Ge$_3$Si (P$\bar{4}$m2)
functional: MS2
calculated band gap: 0.70 eV

Ti$_2$NbMoN$_4$ (Cmmm)
functional: r2SCAN meta-GGA
average volume per atom: 10.0 Å³/atom

BPSe$_4$ (I$\bar{4}$)
functional: DFT (PBEsol)
bulk modulus K: 30 GPa

ZrPdSi (F$\bar{4}$3m)
functional: AM05
average volume per atom: 18.3 Å³/atom

WNbMo$_2$ (Fm$\bar{3}$m)
functional: DFT (PBEsol)
remark: doubtful
electron-phonon interaction constant lambda: 0.271

cubic cadmium selenide (F$\bar{4}$3m), (001) in-plane biaxial strain of +1.6%
functional: vdW-DF-cx
energy relative to the unstrained structure: 1.637 meV/atom
average in-plane stress (tensile positive): 0.564 GPa

defect chalcopyrite cadmium thiogallate (I$\bar{4}$), at 1.5 gigapascals
functional: DFT (PBEsol)
second-order elastic constant C$_{13}$: 41.55 GPa
second-order elastic constant C$_{33}$: 65.34 GPa
second-order elastic constant C$_{44}$: 36.70 GPa
isotropic Poisson ratio (VRH): 0.287
polycrystalline longitudinal elastic wave velocity v$_l$: 4.342 km s⁻¹
polycrystalline shear wave velocity: 2.373 km s⁻¹

fluorite CdF2 (Fm-3m), +1.5% biaxial strain in the (001) plane
functional: DFT (PBEsol)
calculated band gap: 2.83 eV
measured: unstrained CdF2 (Fm-3m): band gap 8.0 eV (approximate)

Hf$_2$NbCN$_2$ (P$\bar{3}$m1)
functional: PET-OMat-S (machine-learned potential)
second-order elastic constant C$_{44}$: 184.3 GPa
isotropic Poisson ratio (VRH): 0.251
polycrystalline longitudinal elastic wave velocity v$_l$: 6.301 km s⁻¹
polycrystalline shear wave velocity: 3.633 km s⁻¹
Debye temperature from elastic constants: 528.4 K

LaIrSi$_3$ (I4mm)
functional: DFT (PBEsol)
near-Fermi-level density of states (DOS, window half-width ≈ 0.2 eV): 0.324 states/eV per atom
direction-averaged Drude plasma frequency: 3.947 eV
basal-plane Drude plasma energy ħω_p: 3.988 eV
ω$_p$ ∥ c: 3.861 eV
bulk resistivity × MFP, directional mean: 18.91 10⁻¹⁶ Ω m²
ρλ figure of merit for basal-plane transport: 18.90 10⁻¹⁶ Ω m²

fluorite calcium fluoride, +1.5% uniaxial deformation along [001], cell otherwise fixed
functional: GW (G0W0@PBE)
calculated band gap: 10.57 eV
measured: unstrained CaF2 (Fm-3m): band gap 12.2 eV

BaZn2P2 (I4/mmm)
functional: BLYP
average volume per atom: 23.0 Å³/atom
measured: volume 21.37 Å³/atom (diffraction)

AlB2-type titanium diboride (P6/mmm)
functional: DFT (PBEsol)
heat of formation: -1.13 eV per atom
measured: formation enthalpy -72 kcal/mol (298 K)

Ta$_2$CuAl (P4/mmm)
functional: DFT (PBE)
heat of formation: -0.06 eV per atom

rock-salt CaSe (Fm-3m), +1% biaxial strain in the (001) plane
functional: PET-OMat-S (machine-learned potential)
energy relative to the unstrained structure: 1.817 meV/atom
average in-plane stress (tensile positive): 1.080 GPa

AuAg$_2$In (P$\bar{3}$m1)
functional: DFT (PBE)
heat of formation: 0.02 eV per atom

HfNbN (P3m1)
functional: r2SCAN meta-GGA
near-Fermi-level density of states (DOS, window half-width ≈ 0.2 eV): 0.219 states/eV per atom
avg. Fermi velocity v$_F$: 4.053 10⁵ m/s
G$_{VRH}$: 122.4 GPa
VRH Young's modulus: 310.8 GPa
second-order elastic constant C$_{11}$: 405.9 GPa
second-order elastic constant C$_{12}$: 143.0 GPa

rock-salt CaS (Fm-3m), at 4 GPa
functional: DFT-LDA
electron band mass: 0.35 m₀

InGa$_3$Sb$_4$ (P$\bar{4}$3m)
functional: DFT (PBEsol)
frequency of the highest optical mode at Γ in the computed cell: 207.0 cm^-1
ΔE$_{mix}$ vs. F$\bar{4}$3m GaSb and F$\bar{4}$3m InSb: 12.84 meV/atom

body-centered cubic potassium, uniaxially strained by -1% along [110]
functional: MACE-MPA-0 (machine-learned potential)
energy relative to the unstrained structure: 0.081 meV/atom
longitudinal stress in uniaxial tension (+) or compression (−): -0.034 GPa

D022 titanium trialuminide (I4/mmm)
functional: EAM (force field)
remark: doubtful: it relaxed to a cell whose proportions differ from the given one's by over 8%
G$_{VRH}$: 20.40 GPa
VRH Young's modulus: 53.69 GPa
second-order elastic constant C$_{11}$: 71.79 GPa
second-order elastic constant C$_{12}$: 44.25 GPa
second-order elastic constant C$_{13}$: 37.27 GPa
second-order elastic constant C$_{33}$: 60.49 GPa
measured: shear modulus 93 GPa (tI8, polycrystal, average of single-crystal constants), Young's modulus 217 GPa, C11 217.7 GPa (tetragonal, single crystal), C12 57.7 GPa (tetragonal, single crystal), C13 45.5 GPa (tetragonal, single crystal), C33 217.5 GPa (tetragonal, single crystal)

TaNbAg2 (P4/mmm)
functional: DFT (PBEsol)
average volume per atom: 16.9 Å³/atom

δ-hafnium nitride
functional: PW91
average volume per atom: 11.8 Å³/atom
measured: volume 11.53 Å³/atom (diffraction)

TiWC (P3m1)
functional: DFT (PBEsol)
remark: without LO-TO splitting
maximum zone-center phonon frequency (no LO-TO splitting): 689 cm^-1

InAlO$_3$ (R3m), -1.5% biaxial strain parallel to (0001), zero out-of-plane strain
functional: DFT (PBEsol)
mean nearest-neighbour (NN) spacing: 1.920 Å
shortest O–neighbor distance in the first coordination shell: 1.844 Å
largest O–ligand distance in the first coordination shell: 1.888 Å

B3As2Sb (P3m1)
functional: optB86b-vdW
average volume per atom: 15.4 Å³/atom

ZnCd$_3$S$_4$ (P$\bar{4}$3m)
functional: PET-OMAD-S (machine-learned potential)
polycrystalline shear wave velocity: 2.114 km s⁻¹
Debye temperature from elastic constants: 247.9 K

Al4AsP3 (P-4m2)
functional: PET-MAD-S 1.6 (machine-learned potential)
bulk modulus K: 76 GPa

beta1-Cu$_3$Al, at 10 gigapascals
functional: DFT (PBE)
average volume per atom: 11.8 Å³/atom

AgLi (I41/amd)
functional: PET-OMAD-S (machine-learned potential)
remark: without LO-TO splitting
maximum zone-center phonon frequency (no LO-TO splitting): 362 cm^-1

L21 ScAg$_2$In
functional: DFT (PBEsol)
heat of formation: -0.36 eV per atom

Li5Cd2 (R-3m)
functional: DFT-LDA
near-Fermi-level density of states (DOS, window half-width ≈ 0.2 eV): 0.419 states/eV per atom